First-principles data

cubic Ti (#225) was studied in DFT-PBEsol, where its bulk modulus K equals 114 GPa. In the lab, Ti (α (hcp), P63/mmc) shows a bulk modulus of 108.4 GPa (293 K).
Within r2SCAN+D4, tetragonal AlB2P2As (#119) is found to have a bulk modulus K of 128 GPa.
Within DFT-PBEsol, Heusler TiCu2Al (at 8 GPa) is found to have a bulk modulus K of 182 GPa.
cubic KAlSi (#216) was studied in DFT-PBEsol, where its bulk modulus K equals 38 GPa.
TaNbC (P3m1) was studied in DFT-PBEsol, where its bulk modulus K equals 254 GPa.
Heusler ScCu2Al was studied in PET-OMAD-S (machine-learned potential), where its bulk modulus K equals 107 GPa.
Within DFT-PBEsol, trigonal CaPb2P2 (#164) is found to have a bulk modulus K of 34 GPa.
rock-salt SnTe (#225) was studied in DFT (LDA), where its bulk modulus K equals 51 GPa. Experimentally, it has a bulk modulus of 37.8 GPa (isotropic average of measured elastic constants).
Within DFT-PBE, CsCl-type ZrRu is found to have a bulk modulus K of 183 GPa.
Within DFT-PBEsol, antifluorite K2Te (at 1.5 GPa) is found to have a bulk modulus K of 21 GPa.
Heusler LuPd2In was studied in PET-OMAD-S (machine-learned potential), where its bulk modulus K equals 115 GPa.
Within PET-OMAD-S (machine-learned potential), tetragonal ZrAl (#123) is found to have a bulk modulus K of 105 GPa.
cubic TiMo (#221) was studied in DFT-PBE, where its bulk modulus K equals 173 GPa.
Within DFT (LDA), cubic ordered LaAs0.75P0.25 (#221) is found to have a bulk modulus K of 77 GPa.
Within SevenNet-0 (machine-learned potential), trigonal TaHfC2 (#164) is found to have a bulk modulus K of 251 GPa.
trigonal ordered Cd0.5Hg0.5Te (#156) was studied in DFT-PBEsol, where its bulk modulus K equals 42 GPa.